Calculated properties

Compound & Space group & Method & Result & experimental value \\
\hline
manganese iron niobium oxide (Mn2FeNbO6) & R3 & r2SCAN+U & lesser of the donor's d share of the valence edge and the acceptor's d share of the conduction edge 7 % & - \\
Co-Pt compound Co3Pt & I4/mmm & PBE & anisotropy field in PBE -2.0 T; magnetic hardness κ in PBE 0.00; bound on the energy product in PBE 0 kJ/m³; magnetisation μ0M in PBE 1.34 T & - \\
Li-Yb-Mg-Bi compound Li5YbMgBi3 & I4mm & r2SCAN & formation energy -0.64 eV per atom & - \\
lithium cobalt niobium oxide (Li2Co3NbO8) & P63mc & r2SCAN+U & density 5.23 g/cm³; energy above competing phases 36 meV/atom & - \\
hafnium tantalum nitride (HfTaN3) & Pnma & HSE06 & computed least direct gap 2.18 eV & - \\
Sr2SeBr2 & P-3m1 & r2SCAN+rVV10 & magnetic moment 0.00 μB per atom & - \\
scandium aluminum nitride (ScAlN2) & I41/amd & HSEsol & volume 9.7 Å³ per atom & - \\
silver sulfide (Ag2S) & Cmcm & HSEsol & volume 23.1 Å³ per atom & Ag2S (P21/c): volume 17.97 Å³/atom (diffraction) \\
rubidium potassium bromide (Rb2K5Br7) & Immm & r2SCAN+rVV10 & formation energy -1.94 eV per atom & - \\
K-Ga compound K2Ga3 & I4/mmm & r2SCAN & density 3.49 g/cm³; energy above competing phases -22 meV/atom; cohesive energy 2.27 eV/atom & - \\
La3AgSiSe7 & P63 & HSE06 & volume 26.0 Å³ per atom & volume 24.16 Å³/atom (diffraction) \\
titanium vanadium fluoride (TiVF6) & R-3 & r2SCAN+U & largest atomic moment 2.11 μB; magnetisation 0.32 T; lead of parallel spins over the best other order 9 meV per magnetic atom & - \\